Simulation summary

We ran HSE on ScIn3Cu4O8 (P2/m) (lattice fixed to that of Cu4In3GaO8) and found that its theoretical bandgap is 2.10 eV.
When an ultrathin sheet of MnI2 (manganese iodide) is calculated with GGA-PBE (remark: not the ground state), the VBM depth below vacuum is 5.37 eV.
We ran r²SCAN+D3(BJ) on Mo3TaS8 (Imm2) (under biaxial strain of -2.25% in the (010) plane) and found that its cell parameter a is 3.141 Å, its b is 24.58 Å, its c-axis length is 5.444 Å, its density is 5.731 g/cm³, its avg. NN distance rNN is 2.396 Å and its minimum first-shell distance around Ta is 2.417 Å.
When CaF2 (calcium fluoride) (Fm-3m) (under biaxial strain of +2% in the (001) plane) is calculated with GGA-PBEsol, the lowest zone-centre optic mode frequency (negative when imaginary) is 233.3 cm-1.
We ran GGA-PBE on In5Fe5Zr4Sc (R3m) and found that its largest on-site spin moment is 1.560 Bohr magnetons.
When CoMnSr2O6 (P4/mmm) (under biaxial strain of -1% in the (110) plane) is calculated with GGA-PBE, the cell parameter a is 3.800 Å, the c-axis length is 7.711 Å, the density is 5.742 g/cm³, the avg. NN distance rNN is 2.054 Å, the minimum first-shell distance around O is 1.900 Å and the longest O bond length in the first coordination shell is 1.951 Å.
We ran PET-OMat-S (machine-learned potential) on Mo2ZrN3 (P6322) (under biaxial strain of +2.4% in the (11-20) plane) and found that its atomic volume is 11.1 Å³ per atom.
When Co3Ni2Si10 (R-3m) is calculated with PET-OMat-S (machine-learned potential), the C44 is 51.17 GPa.
When an ultrathin sheet of Sn4Se3S3Te2 is calculated with PBE+D3(BJ), the avg. NN distance rNN is 2.696 Å, the thickness t measured between outermost atomic centres is 9.714 Å, the cell parameter a is 3.810 Å, the b is 6.585 Å and the Sn-site bond length averaged over the 6 nearest neighbours is 2.740 Å.
When SnHfS2Se2 (P3m1) (under biaxial strain of -1.5% in the (0001) plane) is calculated with PBEsol0, the theoretical minimum direct energy gap is 2.693 eV.
When MnTaZr (Imma) is calculated with SevenNet-0 (machine-learned potential) (remark: doubtful: it relaxed to a cell whose proportions differ from the given one's by over 8%), the Voigt–Reuss–Hill shear modulus is 29.05 GPa and the E_VRH is 82.50 GPa.
When alpha-gallium(III) oxide (-1.5% axial strain in the [1-100] direction) is calculated with GGA-PBEsol, the energy difference ΔE with respect to the unstrained lattice is 2.025 meV per atom and the uniaxial normal stress (compression negative) is -4.295 GPa.
Measurements on HgCl (I4/mmm) find a volume of 27.35 Å³/atom (diffraction). We ran PET-OMAD-S+D3(BJ) (machine-learned potential) on calomel (mercury(I) chloride) and found that its atomic volume is 25.1 Å³ per atom.
When LuAgS2 (R-3m) (lattice fixed to that of KLuS2) is calculated with PBE0@PBE, the theoretical minimum direct energy gap is 3.263 eV.
We ran PET-MAD-S 1.6 (machine-learned potential) on HfGeZr2O8 (P1) (-1.5% uniaxial strain along [100]) and found that its atomic volume is 11.2 Å³ per atom.
Measurements on unstrained ZrGeTe4 (Cmc21) find a band gap of 0.5 eV (photoresponse onset). We ran r²SCAN+D3(BJ) on ZrGeTe4 (Cmc21) (shear strain of +1.5% between the [100] and [001] directions) and found that its theoretical bandgap is 0.46 eV.
We ran HSE on an ultrathin sheet of CdHgCl4 and found that its CBM depth below vacuum is 4.39 eV.
We ran GGA-PBEsol on Si3GeSn2 (Imm2) (+1% uniaxial strain along [010]) and found that its energy difference ΔE with respect to the unstrained lattice is 0.778 meV per atom and its uniaxial normal stress (compression negative) is 1.068 GPa.
When Zn5HgO6 (P3m1) is calculated with GGA-PBEsol (remark: doubtful: it includes the strain energy of another functional's geometry), the formation energy from the elements is -1.22 eV per atom.
We ran GGA-PBE on AlCo8W3 (R3m) and found that its atomic volume is 12.0 Å³ per atom.
As measured, unstrained Si3N4 (amorphous) has an electronic permittivity of 4.2. When Si3N4 (silicon nitride) (I-43d) (lattice fixed to that of Ge3N4) is calculated with GGA-PBE, the lowest zone-centre optic mode frequency (negative when imaginary) is 272.8 cm-1 and the direction-averaged optical dielectric constant is 5.237.
When NiBa3P2O (P4/mmm) is calculated with PET-OMat-S (machine-learned potential), the C11 is 57.60 GPa, the C12 is 21.59 GPa, the C13 is 16.92 GPa, the C33 is 132.8 GPa and the C44 is -1.86 GPa.
When In2PSb (P3m1) (under biaxial strain of -3.6% in the (10-10) plane) is calculated with GGA-PBE, the theoretical bandgap is 0.00 eV.
We ran GGA-PBEsol on TiPbO2Te (I4mm) and found that its cell parameter a is 3.641 Å, its c-axis length is 13.01 Å, its density is 7.985 g/cm³ and its avg. NN distance rNN is 2.307 Å.